Computed values

With PBE+D3(BJ), we obtain for a sheet of Sn3SSe5 (R3) (number of layers: 2) (remark: doubtful) an E_vac − E_CBM of 5.20 eV.
Calculations on a (11-20) slab of MoSiC2 (P3m1) (7.7-Å-thick slab) with r2SCAN meta-GGA yield a calculated bandgap of 0.00 eV.
Calculations on In2PSb (R3m) with RPBE yield a D(E) averaged from about 0.2 eV below to about 0.2 eV above EF of 0.051 states/eV per atom.
With HSE06 hybrid DFT, we obtain for a (110) film of copper(I) chloride (thickness ≈ 9 Å, F substituted for the outermost Cl) a calculated bandgap of 2.10 eV.
Calculations on In4N3Cl3 (Cm) with DFT (PBEsol) yield a cell parameter a of 14.39 Å, a length of lattice vector b of 3.782 Å, a c-axis length of 7.813 Å, a volumetric mass density of 4.900 g/cm^3, a mean nearest-neighbour distance of 2.214 Å and a conventional unit cell angle β of 104.5 degrees.
With DFT (PBEsol), we obtain for neutral Vac_Ni (site 1 of 2) in Ti2CoNi3Si6 (Amm2) (supercell size: 24 atoms) (remark: doubtful: the average over energy may be far from the value at the Fermi level itself, and can even change the other way) a D(E) averaged from about 0.4 eV below to about 0.4 eV above EF of 0.396 states/eV per atom.
Calculations on the (111) surface of YPb3 (Pm-3m) (17.0 Å film) with r2SCAN meta-GGA yield a vacuum work function of 3.77 eV.
With DFT (PBEsol), we obtain for RhCu (P-6m2) (remark: doubtful) a spin polarization around the Fermi energy of -19.37 % and a largest atomic spin magnetic moment of 0.322 μ_B.
With DFT-LDA, we obtain for a sheet of germanium monosulfide (R3m) (number of layers: 3) (remark: doubtful) an ionization potential (IP) of 6.11 eV. Experiment gives GeS (orthorhombic (GeS-type, Pnma)) an ionisation energy of 5.7 eV (photoemission).
With r2SCAN meta-GGA, we obtain for a (110) slab of Fe2CoNi2 (I4/mmm) (7.0-Å-thick slab) (remark: doubtful: it includes the strain energy of another functional's geometry) a surface energy per unit area of 2.48 J/m2.
With DFT (PBE), we obtain for Ba2SnNbO6 (P4/mmm) a cell parameter a of 4.200 Å, a c-axis length of 8.474 Å, a volumetric mass density of 6.468 g/cm^3, a mean nearest-neighbour distance of 2.235 Å and an avg. distance from Nb to its 6 NNs of 2.056 Å.
With r2SCAN+rVV10, we obtain for neutral Vac_O (site 8 of 8) in Ba4FeNiO8 (Pc) (28-atom supercell, referenced to the pure elements) (remark: doubtful: it includes the strain energy of another functional's geometry) a formation enthalpy of 1.56 eV.
Calculations on a (100) slab of PtCoAl (I4mm) (5.5-Å-thick slab) with DFT-LDA yield a D(E) averaged from about 0.2 eV below to about 0.2 eV above EF of 1.057 states/eV per atom, a spin polarization around the Fermi energy of -57.19 % and a largest atomic spin magnetic moment of 1.573 μ_B.
Calculations on Br_Te (site 3 of 4) in trigonal GST-147 (1 out of 21) with PET-MAD-S 1.6 (machine-learned potential) (remark: doubtful: it includes the strain energy of another functional's geometry) yield a substitutional energy of -0.49 eV.
Calculations on tetragonal CsAuCl3 perovskite (I4/mmm) with MACE-MPA-0 (machine-learned potential) yield a ΔEf of -1.17 eV/atom.
Calculations on neutral Vac_N in Ga4P3N (Amm2) (32-atom supercell, referenced to the pure elements) with DFT (PBEsol) (remark: doubtful: it includes the strain energy of another functional's geometry) yield a formation enthalpy of 1.99 eV.
Calculations on Tl3Al2GaSe5Te (Cm) with PBE+D3(BJ) yield a V/N of 28.4 Å3/atom.
With optB88-vdW, we obtain for neutral Vac_Co in CoNiGe4 (R-3m) (24-atom supercell, referenced to the pure elements) (remark: doubtful: it includes the strain energy of another functional's geometry) a formation enthalpy of 0.99 eV.
With DFT (PBEsol), we obtain for zinc telluride (F-43m) a cell parameter a of 6.070 Å, a volumetric mass density of 5.732 g/cm^3, a mean nearest-neighbour distance of 2.628 Å and an avg. distance from Zn to its 4 NNs of 2.628 Å. Measurements on it find a = 6.104 Å (300 K) and a density of 5.7 g/cm³ (zincblende).
With r2SCAN+D3(BJ), we obtain for neutral Vac_S (site 1 of 8) in HfSn3S8 (Cm) (24-atom supercell, referenced to the pure elements) a formation enthalpy of 2.12 eV.
Calculations on TaMoS2Se2 (Cm) with MS2 (remark: doubtful: it includes the strain energy of another functional's geometry) yield a ΔEf of -0.86 eV/atom.
Calculations on Al3As2PO12 (C2) with MACE-MPA-0 (machine-learned potential) yield a ΔEf of -2.38 eV/atom.
With DFT (PBE), we obtain for a (11-20) slab of hexagonal zinc selenide (4.0-Å-thick slab) a calculated direct band gap of 2.698 eV. As measured, bulk ZnSe (wurtzite, P63mc) has a band gap of 2.8 eV.
Calculations on neutral Vac_S in zincblende cadmium sulfide (F-43m) (supercell size: 32 atoms) with DFT (PBEsol) yield an average outward relaxation of the first-neighbor shell around the defect of -0.420 Å and a largest host-atom relaxation distance of 0.420 Å.
Calculations on a sheet of Bi3SbTe6 (Cm) (1 layer) with DFT-LDA (remark: doubtful: it includes the strain energy of another functional's geometry) yield a ΔEf of -0.12 eV/atom.
With HSE06 hybrid DFT, we obtain for WNbVMoO10 (Pmm2) a calculated bandgap of 0.00 eV.
Calculations on hP12-tungsten diboride with MS2 yield a D(E) averaged from about 0.4 eV below to about 0.4 eV above EF of 0.282 states/eV per atom.
With DFT-LDA, we obtain for neutral Vac_Zr in ZrTiN2 (P4/mmm) (supercell size: 32 atoms) a D(E) averaged from about 0.4 eV below to about 0.4 eV above EF of 0.387 states/eV per atom.
With HSE06@PBE, we obtain for Hf2GeSi3N8 (Pm) a calculated bandgap of 3.38 eV.
With PBE+D3(BJ), we obtain for FeS (P4/nmm) a D(E) averaged from about 0.4 eV below to about 0.4 eV above EF of 0.584 states/eV per atom.
With LDA (VWN), we obtain for SiH (P-3m1) a calculated direct band gap of 2.073 eV.
Calculations on Fe_Zn in MgZnO2 (Pmn21) (in-plane biaxial strain of +1%, (001)-oriented ({100} in the tetragonal setting), 1 of 8 sites doped) with DFT (PBEsol) yield a cell parameter a of 3.301 Å, a length of lattice vector b of 5.527 Å, a c-axis length of 5.457 Å, an avg. dopant–NN distance (4 neighbors) of 1.991 Å and a change in average atomic volume of 0.102 %.